tetragonal MgY₃Ir₂(110) surface (No. 123), film thickness 9.8 Å; DFT (r2SCAN); work function Φ 3.43 eV
L10 NiPt; mBEEF (remark: doubtful: the cells may be in different spin or electronic states, so their differences needn't come from the stated change); average DOS within approximately ±0.4 eV of the Fermi level 0.934 states/eV per atom; spin polarization near the Fermi level -53.19 %; largest atomic spin magnetic moment 1.009 μB [measured: Ni0.5Pt0.5 (alloy, Fm-3m): ordered moment 0.28 μB (for Ni, magnetic diffuse neutron scattering)]
monoclinic Sn₈Bi₂As₃P (No. 6); DFT (PBEsol); average DOS within approximately ±0.4 eV of the Fermi level 0.407 states/eV per atom; formation energy referenced to the R-3m phases of Sn₄BiP₂ and Sn₄BiAs₂ 1.371 meV per atom
rhombohedral ordered Mg₀.₂₅Zn₀.₇₅Rh (No. 166), neutral vacant zinc site (site 2 of 2), pure-element reservoirs, 32-atom supercell; PET-OMAD-S (machine-learned potential); formation enthalpy 3.26 eV
hexagonal Cu₆ZnGa (No. 187), neutral hydrogen interstitial, 24-atom simulation cell; DFT (PBEsol); average DOS within approximately ±0.4 eV of the Fermi level 0.284 states/eV per atom
trigonal YZnFeO₆ (No. 149); DFT (PBEsol); formation energy per atom -1.57 eV atom⁻¹
reznitskyite (CaMgVO₄F), silver-on-calcium substitution, 1-in-4 replacement; M05; calculated largest gap near EF 3.019 eV; calculated electronic gap between occupied and empty levels 2.920 eV; total spin moment ms of the cell 1 μB; largest atomic spin magnetic moment 0.512 μB
TiWP2 (P-3m1), (11-20) surface, 11.2 Å film; DFT (r2SCAN); average DOS within approximately ±0.2 eV of the Fermi level 0.642 states/eV per atom
orthorhombic Fe₄PdNi₇ (No. 65); PET-OMat-S (machine-learned potential); formation energy per atom -0.01 eV atom⁻¹
trigonal HfSnTe₄ (No. 156); v2-sregTM; average DOS within approximately ±0.4 eV of the Fermi level 0.309 states/eV per atom
cubic Ag₆BiPSe₈ (No. 216); N12; formation energy per atom 0.01 eV atom⁻¹
SnFBr (P21/m), sheet, 3 layers; hybrid DFT (HSE06); electron affinity χ 1.90 eV
V3C (Cmcm); optPBE-vdW (remark: doubtful: it includes the strain energy of another functional's geometry); formation energy per atom -0.37 eV atom⁻¹
Cr3Si-type Nb₃Al, ruthenium-on-niobium substitution, 1-in-24 replacement; mBEEF; average DOS within approximately ±0.4 eV of the Fermi level 1.120 states/eV per atom
orthorhombic Ag₃PSe₄ (No. 31), titanium-on-phosphorus substitution, 1-in-4 replacement; DFT (PBEsol); calculated largest gap near EF 0.543 eV; calculated electronic gap between occupied and empty levels 0.000 eV
Ta4NbMo3 (Pmmm), neutral Nb vacancy, 32-atom cell; DFT (PBEsol); average DOS within approximately ±0.4 eV of the Fermi level 0.926 states/eV per atom
orthorhombic ordered TiCl₁.₅I₁.₅ (No. 38), neutral chlorine-on-iodine antisite defect (site 1 of 2), pure-element reservoirs, 32-atom supercell; r2SCAN+D3(BJ); formation enthalpy -0.99 eV
CaF2-type UN₂(111) surface, film thickness 9.0 Å; rSCAN; electron affinity χ 4.67 eV
tetragonal ordered Hf₀.₂Ti₀.₈N (No. 139), tantalum-on-hafnium substitution, 1-in-5 replacement; DFT (r2SCAN); substitutional energy 1.36 eV
trigonal HfZrNbS₆ (No. 149), nanosheet, 2L; DFT (r2SCAN); work function Φ 5.47 eV
hexagonal Zn₃Se₂Te(10-10) surface (No. 186), film thickness 3.5 Å; hybrid DFT (HSE06); valence band maximum below the vacuum level 5.86 eV
orthorhombic Cd₃HgSe₂S₂ (No. 38); vdW-DF3-opt1 (remark: doubtful: it includes the strain energy of another functional's geometry); formation energy referenced to the Amm2 phases of Cd₃HgS₄ and Cd₃HgSe₄ 4.608 meV per atom
orthorhombic DySI (No. 59), nanosheet, 2L; rVV10 (remark: not the ground state); vertical distance between the top and bottom atoms 15.73 Å; mean interlayer d-spacing 9.021 Å
monoclinic Nb₉Ni₂Pt₁₆ (No. 12), far configuration; DFT (r2SCAN); shortest Ni–Ni distance 4.837 Å